Simulation summary

CHGNet 0.3.0+D3(BJ) (machine-learned potential) run on β-CdO4U finished: mean atomic volume = 14.5 Å³/atom [experimental value: volume = 14.09 Å³/atom (diffraction)]
r²SCAN run on WPd3 intermetallic [Pmmn] finished: mean atomic volume = 14.8 Å³/atom
r²SCAN run on VCr2Mn intermetallic [F-43m] (remark: doubtful) finished: mean atomic volume = 13.1 Å³/atom
r²SCAN run on NaAg2PS4 [I-42m] finished: mean atomic volume = 22.5 Å³/atom
MACE-MPA-0 (machine-learned potential) run on potassium rubidium molybdenum selenide KRb2MoSe4 [I-42m] finished: mean atomic volume = 35.6 Å³/atom
PET-OMat-S (machine-learned potential) run on rhodium germanide RhGe4 [P3121] finished: mean atomic volume = 18.0 Å³/atom
GGA-PBEsol run on strontium copper silicide SrCuSi2 [P21/m] finished: mean atomic volume = 18.6 Å³/atom
GGA-PBEsol run on Pb4Se2SnTe3 [Imm2] finished: mean atomic volume = 31.0 Å³/atom
PET-OMat-S (machine-learned potential) run on HfZrAl3 intermetallic [C2] finished: mean atomic volume = 18.5 Å³/atom
rVV10 run on palladium tin selenide Pd5SnSe2 [I4/mmm] finished: mean atomic volume = 19.0 Å³/atom
GGA-PBEsol run on ScAuAgGa [F-43m] finished: mean atomic volume = 17.2 Å³/atom
vdW-DF3-opt1 run on hcp ruthenium [P63/mmc] finished: mean atomic volume = 13.5 Å³/atom [experimental value: volume = 13.55 Å³/atom (diffraction)]
PET-OMat-S (machine-learned potential) run on V4W3Mn intermetallic [P4/mmm] finished: mean atomic volume = 14.0 Å³/atom
r2SCAN+rVV10 run on Ca5RhPd4 [P4/mmm] finished: mean atomic volume = 20.6 Å³/atom
PET-MAD-S 1.6 (machine-learned potential) run on Ba2SrS3 [P-3m1] finished: mean atomic volume = 31.2 Å³/atom
MACE-MPA-0 (machine-learned potential) run on CaMg6Y2 intermetallic [P6/mmm] finished: mean atomic volume = 27.3 Å³/atom
PBE0 run on Zr2Pt2GeSi [R3m] finished: mean atomic volume = 19.1 Å³/atom
PET-OMat-S (machine-learned potential) run on copper mercury cobalt sulfide Cu3HgCo4S8 [R-3m] finished: mean atomic volume = 16.8 Å³/atom
GGA-PBEsol run on Cd5Se2STe2 [Imm2] finished: mean atomic volume = 29.7 Å³/atom
GGA-PBEsol run on Al5P2As3 [C2] finished: mean atomic volume = 21.8 Å³/atom
Tersoff (force field) run on Si3Ge5 [Amm2] finished: mean atomic volume = 23.0 Å³/atom
HSE run on AsB4P3 [P-43m] finished: mean atomic volume = 12.0 Å³/atom
r²SCAN run on Co5WSi4 [P4/mmm] (remark: doubtful) finished: mean atomic volume = 10.9 Å³/atom
r²SCAN run on ScSe (scandium monoselenide) [P-6m2] finished: mean atomic volume = 20.6 Å³/atom [experimental value: ScSe (Fm-3m): volume = 20.09 Å³/atom (diffraction)]